Simulation summary

formula, symmetry, case, experimental value, theory, remark, result
Lu2NiZn, Amm2, -, -, HISS, -, lowest optical-branch frequency at the BZ center (negative for an imaginary mode) 71.69 cm-1
HfY2Mg3, P4/mmm, -, -, HSE06, -, B0 53 GPa
InCsO2, R-3m, -, -, PET-OMAD-S (machine-learned potential), -, V/N 16.6 Å3/atom
Zn3Mg2S3Te2, R3m, +2% [1-100] uniaxial strain, -, CAM-B3LYP, "doubtful: the k-mesh, or the interpolation on it, may be too coarse", theoretical minimum direct band gap 4.799 eV
ZnFr4Sb2, R-3m, -, -, PBEsol+SOC, -, lowest optical-branch frequency at the BZ center (negative for an imaginary mode) 18.90 cm-1
body-centered cubic columbium, -, "uniaxial [001] strain of +1.5%, laterally clamped", "unstrained Nb (Im-3m): plasma energy = 7.21 eV (from infrared Drude fit, optical), plasma energy = 7.91 eV (from infrared Drude fit, optical), product of resistivity and mean free path = 3.72 10⁻¹⁶ Ω m² (the material constant of Mayadas et al.)", vdW-DF2, -, "DOS near EF (about ±0.2 eV) 1.749 states/eV per atom; average Fermi velocity 4.943 10⁵ m/s; Drude ħω_p (rms average over x, y and z) 8.471 eV; free-carrier plasma energy in the ab plane 8.505 eV; intraband plasma frequency ωp (E ∥ c) 8.403 eV; product of resistivity and electron mean free path, averaged over directions 4.167 10⁻¹⁶ Ω m²"
Ba3Pt3AlZn2In3, Cm, -, -, PBEsol, -, B0 57 GPa
Cr4N, Cmmm, at p = 2.5 GPa, -, MACE-MPA-0 (machine-learned potential), without LO-TO splitting, ω_max(Γ) 627 cm-1
In3B2As5, I-4m2, -, -, PET-MAD-S 1.6 (machine-learned potential), -, G_VRH 40.35 GPa; polycrystalline Young's modulus (Hill) 103.0 GPa; elastic tensor component C11 127.4 GPa; elastic tensor component C12 40.37 GPa; elastic tensor component C13 54.29 GPa; elastic tensor component C33 141.2 GPa
chalcopyrite zinc germanium diarsenide, -, -, band gap = 1.15 eV, PBEsol+D3(BJ), -, theoretical band gap 0.35 eV
Ga5N3As2, R3m, +2% (10-10) biaxial strain, -, CHGNet 0.3.0 (machine-learned potential), without LO-TO splitting, ω_max(Γ) 506 cm-1
anhydrous copper nitroprusside (CuFeC5N6O), -, +1.2% (001) biaxial strain, -, PBEsol, without LO-TO splitting, ω_max(Γ) 2209 cm-1